Computed values

According to r2SCAN, Ti₂Sn₃O₁₀ (Cmm2, No. 35) has an electronic permittivity by r2SCAN of 5.03.

At the r2SCAN level, chalcopyrite lithium gallium telluride shows an electronic permittivity by r2SCAN of 6.66.

At the r2SCAN level, LiGa₃As₂Te₂ (P4̄m2, No. 115) shows an electronic permittivity by r2SCAN of 8.75.

At the r2SCAN level, BaPb₃O₄ (P3̄m1, No. 164) shows an electronic permittivity by r2SCAN of 4.48.

According to r2SCAN, ordered In₀.₅Al₀.₅Sb (P4̄m2, No. 115) has an electronic permittivity by r2SCAN of 11.99.

At the r2SCAN level, ordered Ga₀.₈₇₅Al₀.₁₂₅P (F4̄3m, No. 216) shows an electronic permittivity by r2SCAN of 9.11.

At the r2SCAN level, Ba(SCN)Cl (P2₁/m, No. 11) shows an electronic permittivity by r2SCAN of 3.22.

At the r2SCAN level, schafarzikite-type MgSb₂O₄ shows an electronic permittivity by r2SCAN of 4.20.

According to r2SCAN, Cd₂TeO₅ (C2/c, No. 15) has an electronic permittivity by r2SCAN of 4.32.

According to r2SCAN, LaCuW₂O₈ (P1̄, No. 2) has an electronic permittivity by r2SCAN of 4.93.

At the r2SCAN level, Ag2TeO4 (C2/c) shows an electronic permittivity by r2SCAN of 5.44.

At the r2SCAN level, Ag2ZnGeSeS3 (Cm) shows an electronic permittivity by r2SCAN of 7.04.

At the r2SCAN level, SrAg₂SnS₄ (I222, No. 23) shows an electronic permittivity by r2SCAN of 6.24.

At the r2SCAN level, Ge₃As₂P (C2/m, No. 12) shows an electronic permittivity by r2SCAN of 10.22.

At the r2SCAN level, Cd₃TeSe₂ (Fdd2, No. 43) shows an electronic permittivity by r2SCAN of 6.93.

According to r2SCAN, hafnium germanate (HfGeO₄) (I4₁/amd, No. 141) has an electronic permittivity by r2SCAN of 4.00.

According to r2SCAN, rubidium oxalate (Rb₂C₂O₄) (Pbam, No. 55) has an electronic permittivity by r2SCAN of 2.42.

At the r2SCAN level, γ-Cu₃SbS₃ shows an electronic permittivity by r2SCAN of 9.70.

According to r2SCAN, NaMg₃₀AlO₃₂ (P4/mmm, No. 123) has an electronic permittivity by r2SCAN of 2.99.

According to r2SCAN, monoclinic lanthanum tantalate (P2₁/c, No. 14) has an electronic permittivity by r2SCAN of 4.70. In experiments on it, the electronic permittivity is 4.63 (monoclinic P21/c, ceramic, 300 K, infrared reflectivity fit).

According to r2SCAN, ordered Hf₀.₇₅Ti₀.₂₅O₂ (P1̄, No. 2) has an electronic permittivity by r2SCAN of 5.04.

At the r2SCAN level, ordered Mg₀.₅Zn₀.₅Se (Pmn2₁, No. 31) shows an electronic permittivity by r2SCAN of 5.19.

According to r2SCAN, Tl4Si5O12 (C2/c) has an electronic permittivity by r2SCAN of 3.25.

According to r2SCAN, BaThN₂ (R3̄m, No. 166) has an electronic permittivity by r2SCAN of 8.54.

According to r2SCAN, Ra₅Ta₄O₁₅ (P3̄m1, No. 164) has an electronic permittivity by r2SCAN of 4.38.

According to r2SCAN, NaErCl4 (P2/c) has an electronic permittivity by r2SCAN of 2.72.

According to r2SCAN, Ga₂GeI₈ (C2/m, No. 12) has an electronic permittivity by r2SCAN of 4.61.

According to r2SCAN, trifluoromethyl iodide (CIF₃) (Cmce, No. 64) has an electronic permittivity by r2SCAN of 2.49.

According to r2SCAN, cadmium germanium nitride (CdGeN₂) (Pmc2₁, No. 26) has an electronic permittivity by r2SCAN of 6.54.

According to r2SCAN, Li₂C₂H₂N₁₀·3H₂O (P1̄, No. 2) has an electronic permittivity by r2SCAN of 2.52.

According to r2SCAN, Cs₆MgTe₄ (P6₃mc, No. 186) has an electronic permittivity by r2SCAN of 3.83.

At the r2SCAN level, LiGaSnSe4 (I-4) shows an electronic permittivity by r2SCAN of 6.17.